UNi4Al in F-43m, no. 216, under biaxial strain of +3% in the (001) plane by DFT (r2SCAN) → cell volume per atom 13.5 A^3/atom
C5Ge4Si7 in Pm, no. 6 by DFT (r2SCAN) → cell volume per atom 14.8 A^3/atom
C2N2Se3 in Pnma, no. 62, at p = 3 GPa by DFT-LDA → cell volume per atom 16.9 A^3/atom [observed: C2N2Se3 (Pnma) at ambient pressure: volume 21.32 Å³/atom (125 K, diffraction)]
MnZn in P4/mmm, spins parallel by DFT (PBEsol) → cell volume per atom 12.8 A^3/atom [observed: MnZn (Pm-3m): volume 14.47 Å³/atom (diffraction)]
GeZrO3 in Pm-3m, no. 221 by rev-vdW-DF2+U → cell volume per atom 13.9 A^3/atom
chalcopyrite AgAlSe2, under biaxial strain of +0.5% in the (001) plane by DFT (PBEsol) → cell volume per atom 24.1 A^3/atom [observed: unstrained AgAlSe2 (I-42d): volume 23.83 Å³/atom (diffraction)]
InGaS3 in Cmc2_1, no. 36, under biaxial strain of +2.4% in the (010) plane by rev-vdW-DF2 → cell volume per atom 23.2 A^3/atom
RuNiGe2Si2 in R-3m, no. 166 by DFT (r2SCAN) → cell volume per atom 14.9 A^3/atom
ordered Ga0.5In0.5P0.5As0.5 in P222_1, no. 17 by DFT (r2SCAN) → cell volume per atom 24.2 A^3/atom
ZnMnSi in P4/nmm by SevenNet-0 (machine-learned potential) (remark: not the ground state) → cell volume per atom 13.8 A^3/atom
MgTaAu6 in P4/mmm, no. 123 by hybrid DFT (HSE06) → cell volume per atom 17.6 A^3/atom
TiMn4In in F-43m by DFT (PBEsol) → cell volume per atom 12.7 A^3/atom
2H-NbSe2 by rev-vdW-DF2 (remark: doubtful: a label or description may not fit the structure that was computed) → cell volume per atom 22.1 A^3/atom [observed: volume 21.44 Å³/atom (diffraction)]
RbMoTeO6 in P-31c, no. 163 by SevenNet-0 (machine-learned potential) → cell volume per atom 17.3 A^3/atom
ordered MnAl2.5Ga0.5 in Pbam, no. 55 by DFT (r2SCAN) (remark: not the ground state) → cell volume per atom 14.9 A^3/atom
Mg2Ge in Pnma, no. 62, under biaxial strain of +1.6% in the (001) plane by DFT (r2SCAN) → cell volume per atom 20.3 A^3/atom
HfTi4C5 in R-3m, -3% uniaxial strain along [11-20] by DFT (r2SCAN) → cell volume per atom 10.5 A^3/atom
NiRu3Co2 in Amm2, +4.5% biaxial strain in the (100) plane by PET-OMat-S (machine-learned potential) → cell volume per atom 13.1 A^3/atom
Cu3Al3SiSe8 in P-4, no. 81 by DFT (r2SCAN) → cell volume per atom 22.3 A^3/atom
Mn4Ru8SbAs3 in Pm-3m by DFT (PBEsol) → cell volume per atom 13.6 A^3/atom
BaAl4 in I4/mmm, no. 139, under biaxial strain of -0.75% in the (001) plane by DFT (r2SCAN) → cell volume per atom 23.3 A^3/atom
TiMoAl6 in C2/m by DFT (PBEsol) → cell volume per atom 15.1 A^3/atom
PdNi4Cu4In3 in P3m1, no. 156 by DFT (r2SCAN) → cell volume per atom 13.6 A^3/atom
Pt5AgSe in P4/mmm, no. 123 by SevenNet-0 (machine-learned potential) → cell volume per atom 16.8 A^3/atom